Simulation summary

KScSe2 in R-3m was studied in r2SCAN+rVV10, where its formation energy from the elements equals -1.89 eV/atom. Within r2SCANh, Ti7SnNb8Sb8O48 in P1 is found to have a formation energy from the elements of -2.58 eV/atom. BaPdAuBi2 in P21/m was studied in r2SCAN+rVV10, where its formation energy from the elements equals -0.63 eV/atom. Within r²SCAN, Y4C7 in P21/c is found to have a formation energy from the elements of -0.45 eV/atom. wurtzite-stannite Cu2ZnGeS4 in Pmn21 was studied in r2SCAN+rVV10, where its formation energy from the elements equals -0.56 eV/atom. Within HSE, TaSbO4 in Pnna is found to have a formation energy from the elements of -2.27 eV/atom. Mg16S15Br in I-43m was studied in r2SCANh, where its formation energy from the elements equals -1.59 eV/atom. Ti3InB in Pm-3m (spin-restricted) was studied in r²SCAN, where its formation energy from the elements equals -0.47 eV/atom. AlSi2P in I-42d was studied in HSE, where its formation energy from the elements equals -0.01 eV/atom. Within r²SCAN, La2RhAl4Ge2 in I4/mmm (spin-restricted) is found to have a formation energy from the elements of -0.82 eV/atom. Within r²SCAN, Hf3As2 in Pnma is found to have a formation energy from the elements of -1.04 eV/atom. GdZn in Pm-3m was studied in r²SCAN, where its formation energy from the elements equals -0.35 eV/atom. Ni47RhGe16 in I4/mmm was studied in r²SCAN, where its formation energy from the elements equals -0.24 eV/atom. Within r2SCAN+rVV10, VSe2 in R3m is found to have a formation energy from the elements of -0.85 eV/atom. Within r2SCAN+rVV10, Sc5SnTe5 in C2/m is found to have a formation energy from the elements of -1.29 eV/atom. Ba3SnN in P4/mmm was studied in r²SCAN, where its formation energy from the elements equals -0.68 eV/atom. AgCu8Hg4Si3Te8Se8 in C2 was studied in r2SCAN+rVV10, where its formation energy from the elements equals -0.18 eV/atom. Within r²SCAN, Hf5ZrC4 in C2/m is found to have a formation energy from the elements of -0.85 eV/atom. Al32Si16Te15S in P-4 was studied in HSEsol, where its formation energy from the elements equals -0.20 eV/atom. Nb16CoRu8B16 in P1 (spin-restricted) was studied in r²SCAN, where its formation energy from the elements equals -0.58 eV/atom. Within HSE, chalcopyrite CuInS2 in I-42d is found to have a formation energy from the elements of -0.64 eV/atom. Experiment gives CuInS2 (I-42d) a formation enthalpy of -221.7 kJ/mol. Within r²SCAN, rhombohedral BiAlO3 in R3c is found to have a formation energy from the elements of -2.26 eV/atom. Pr2ZnBi4 in P-4m2 was studied in r²SCAN, where its formation energy from the elements equals -0.69 eV/atom. Mg2HgTe3 in Cc was studied in HSE, where its formation energy from the elements equals -0.78 eV/atom. ZrCuSiP in P4/nmm was studied in r²SCAN, where its formation energy from the elements equals -0.79 eV/atom. Within r²SCAN, CaPd6As in Fm-3m is found to have a formation energy from the elements of -0.34 eV/atom. Within HSE, SrSm2Mo4O16 in C2/c is found to have a formation energy from the elements of -2.53 eV/atom. NiBe7Sn8As16 in I-4 was studied in r²SCAN, where its formation energy from the elements equals -0.22 eV/atom. Within r²SCAN, SmMgPd in P-62m is found to have a formation energy from the elements of -0.68 eV/atom. TiTaSi in P-62m was studied in r²SCAN, where its formation energy from the elements equals -0.66 eV/atom. Within r2SCAN+rVV10, P2S7 in P21/c is found to have a formation energy from the elements of -0.17 eV/atom. Li3Nd3Te2O12 in Ia-3d was studied in GGA-PBEsol, where its formation energy from the elements equals -2.36 eV/atom.